Computed values

AgCu2AuSn2 (I4mm), external pressure of 3 GPa / GGA-PBE / volume 18.5 Å^3/atom
Ca6AgIn (P-6m2) / GGA-PBEsol / volume 31.2 Å^3/atom
WTiO4 (Cmmm) / PET-OMat-S (machine-learned potential) (remark: doubtful: it relaxed to a cell whose proportions differ from the given one's by over 8%) / volume 11.5 Å^3/atom
ordered Y3Ta0.5Nb0.5O7 (C2/m) / GGA-PBE / volume 13.4 Å^3/atom
CuGaAsBr (I212121), -1.5% uniaxial strain parallel to [100] / GGA-PBE / volume 24.8 Å^3/atom
TaNbO5 (Pm), +2% uniaxial strain parallel to [100] / GGA-PBEsol / volume 13.9 Å^3/atom
ordered In0.5Ga0.5N (R-3m) / LAK / volume 11.3 Å^3/atom
Co2Ni2Cu4Al7 (P3m1), biaxially strained by -1.2% in the (0001) plane / GGA-PBE / volume 14.0 Å^3/atom
KSrCO3F (P-6m2) / revPBE+D3(BJ) / volume 16.6 Å^3/atom; vs experiment: volume = 16.07 Å³/atom (293 K, diffraction)
erlichmanite (OsS2) / LAK / volume 15.4 Å^3/atom; vs experiment: volume = 14.79 Å³/atom (diffraction)
CdHgZnTe3 (Cc) / PET-OMat-S (machine-learned potential) / volume 34.1 Å^3/atom
rutile TiO2 (P42/mnm) / GGA-PBEsol / volume 10.3 Å^3/atom; vs experiment: volume = 10.38 Å³/atom (diffraction)
TaPtSe4 (P2/m) / PBE+D3(BJ) / volume 21.7 Å^3/atom
AlN (Fm-3m), -1% biaxial strain in the (001) plane / PET-MAD-S 1.6+D3(BJ) (machine-learned potential) / volume 8.0 Å^3/atom; vs experiment: unstrained AlN (P63mc): volume = 10.43 Å³/atom (diffraction)
ordered Ba0.5Ca0.5HfO3 (I4mm) / r²SCAN / volume 14.3 Å^3/atom
Hf2Zr2NbN5 (Cm) / GGA-PBEsol / volume 11.4 Å^3/atom
Si2GeC (P-4m2), +0.8% uniaxial strain along [110] / GFN1-xTB (tight binding) / volume 16.3 Å^3/atom
V2Al (P42/mnm), -3.6% biaxial strain in the (001) plane / GGA-PBE / volume 13.4 Å^3/atom
In3Cu5O4 (Pm), external pressure of 3 GPa / GGA-PBE / volume 15.5 Å^3/atom
Mg3SeTe2 (Imm2), biaxially strained by +0.75% in the (010) plane / CHGNet 0.3.0 (machine-learned potential) / volume 32.0 Å^3/atom
TaSi5C5Sn (P3m1) / PET-OMat-S (machine-learned potential) / volume 12.8 Å^3/atom
zinc-blende InP (F-43m), +1% biaxial strain in the (001) plane / GFN1-xTB (tight binding) / volume 26.9 Å^3/atom; vs experiment: unstrained InP (F-43m): volume = 25.27 Å³/atom (diffraction)
MnFeCo3Ni3 (R-3m), biaxially strained by +0.8% in the (0001) plane / SevenNet-0 (machine-learned potential) / volume 11.2 Å^3/atom
Ta6AlSiC4 (P-6m2) / GGA-PBEsol / volume 12.9 Å^3/atom